According to OFR2, Ru2VSi (Fm-3m) (remark: in its own antiferromagnetic order) has a magnetic moment of 0.00 Bohr magnetons per atom.
At the revPBE level, beta-Ga₂Se₃ (Cc, No. 9) shows a formation energy of -0.56 eV atom⁻¹. As measured, Ga2Se3 (phase not stated) has a formation enthalpy of -405.85 kJ/mol (298 K).
At the GGA-PBEsol level, cubic CdF₂ (remark: without LO-TO splitting) shows a highest-frequency Γ mode without LO–TO splitting of 301 cm⁻¹. In experiments on it, the highest zone-centre phonon is 315 cm⁻¹ (300 K, Raman scattering).
According to rev-vdW-DF2, antifluorite Na2S (Fm-3m) has an incompressibility of 29 GPa. In the lab, it shows a bulk modulus of 49.4 GPa (antifluorite).
According to revPBE, NaSi3BO8 (P-1) has a unit cell dimension a of 6.938 angstrom, a unit cell dimension b of 7.377 angstrom, a cell length c of 7.608 angstrom, an angle between the b and c axes of 114.45 deg, a crystallographic angle β of 101.16 deg and a lattice angle γ of 106.55 deg. In the lab, it shows a = 7.839, b = 12.373, c = 6.807 Å (triclinic feldspar, B ordered in T1o, single crystal, 300 K, C-1 setting, single-crystal X-ray diffraction, on the paper's own axes).
According to r²SCANh, Si₃Ti₅ (P6₃/mcm, No. 193) has an elastic stiffness constant C33 of 306 GPa, an elastic stiffness constant C44 of 110 GPa and an elastic stiffness constant C66 of 97.1 GPa. In the lab, Si3Ti5 (P63/mcm) shows a C33 of 268 GPa (hexagonal Si3Ti5, 298 K), a C44 of 93 GPa (hexagonal Si3Ti5, 298 K) and a C66 of 89.3 GPa (single crystal, rectangular parallelepiped resonance).
At the r²SCAN, corrected for spin-orbit coupling level, Ba2BiInS5 (Cmc21) shows a formation energy of -1.46 eV atom⁻¹.
At the B3LYP level, beta-MnS shows a maximum phonon frequency at Γ with the non-analytical term correction of 333 cm⁻¹ and a longitudinal-optical (LO) phonon frequency at the Brillouin zone center of 333 cm⁻¹.
According to HSE, K₄Nb₂S₁₁ (Pca2₁, No. 29) has a mean atomic volume of 27.2 Å³ per atom. Experiment gives it a volume of 25.87 Å³/atom (293 K, diffraction).
According to HSEsol, Pd3P2S8 (P-3m1) has a mean atomic volume of 23.6 Å³ per atom. As measured, Pd3P2S8 (P-3m1) has a volume of 22.54 Å³/atom (diffraction).
At the r²SCAN with independent particles and G0W0's gap, where absorption reaches 1 per μm level, rock-salt LiBr (Fm-3m) (on the r2SCAN structure) shows a theoretical optical gap of 7.77 eV. Experiment gives it a band gap of 7.6 eV.
At the vdW-DF3-opt2 level, O₃Sm₂ (C2/m, No. 12) shows a unit cell dimension a of 14.191 angstrom, a unit cell dimension b of 3.612 angstrom, a cell length c of 8.848 angstrom and a crystallographic angle β of 99.83 deg. Experiment gives O3Sm2 (C2/m) a = 14.16, b = 3.621, c = 8.84 Å (powder X-ray diffraction, on the paper's own axes).
According to optB86b-vdW, crocoite (CrO₄Pb) has a unit cell dimension a of 6.806 angstrom, a unit cell dimension b of 7.445 angstrom, a cell length c of 8.739 angstrom and a crystallographic angle β of 127.29 deg. Experimentally, it has b = 7.41, c = 6.779 Å (monazite-type monoclinic, 300 K, P21/n setting, powder XRD, on the paper's own axes).
At the RPBE level, GaNi₂V (Fm3̄m, No. 225) shows a magnetic moment of 0.00 Bohr magnetons per atom.
At the r²SCAN+rVV10 level, 211 MAX phase AlCV₂ shows an isotropic shear modulus of 140 GPa, a polycrystalline Young's modulus E of 338 GPa, an orientation-averaged Poisson's ratio of 0.203, an elastic stiffness constant C11 of 359 GPa, an elastic stiffness constant C12 of 90.8 GPa and an elastic stiffness constant C13 of 113 GPa. As measured, it has a shear modulus of 116 GPa (polycrystal, ultrasonic speeds of sound), a Young's modulus of 277 GPa (polycrystal, sound velocity) and a Poisson's ratio of 0.2 (211 MAX phase).
According to RPBE, rock-salt BaS (Fm3̄m, No. 225) has a formation energy of -2.07 eV atom⁻¹. Measurements on it find a formation enthalpy of -460 kJ/mol (298 K).